Zn5Se2Te3 in R3m by Stillinger-Weber (force field) (remark: without LO-TO splitting) => highest zone-center phonon 311 cm-1
trigonal Ga$_{6}$Sb$_{5}$As in P3m1, #156 by MACE-MPA-0 (machine-learned potential) (remark: without LO-TO splitting) => highest zone-center phonon 227 cm-1
trigonal Mg$_{3}$ZnSe$_{4}$ in P3m1, #156 by MACE-MPA-0+D3(BJ) (machine-learned potential) (remark: without LO-TO splitting) => highest zone-center phonon 332 cm-1
orthorhombic TaW$_{2}$ in Fmmm, #69 by MACE-MPA-0 (machine-learned potential) (remark: without LO-TO splitting) => highest zone-center phonon 184 cm-1
wurtzite GaN in P6$_{3}$mc, #186, at 7.5 GPa by SevenNet-0 (machine-learned potential) (remark: without LO-TO splitting) => highest zone-center phonon 653 cm-1 [lab value: GaN (P63mc) at ambient pressure: highest zone-centre phonon = 692 cm⁻¹ (300 K, inelastic x-ray scattering)]
wurtzite ZnO in P63mc by GGA-PBE (remark: without LO-TO splitting) => highest zone-center phonon 508 cm-1 [lab value: highest zone-centre phonon = 552 cm⁻¹ (the silent B1 mode, at 10 K, by inelastic neutron scattering, on a single crystal)]
trigonal MnFe$_{2}$ in P-3m1, #164, -4.5% biaxial strain in the (0001) plane, other dimensions held by GGA-PBE (remark: without LO-TO splitting) => highest zone-center phonon 309 cm-1
trigonal ZrTi$_{2}$W$_{3}$N$_{6}$ in P3m1, #156 by PET-OMAD-S (machine-learned potential) (remark: without LO-TO splitting) => highest zone-center phonon 914 cm-1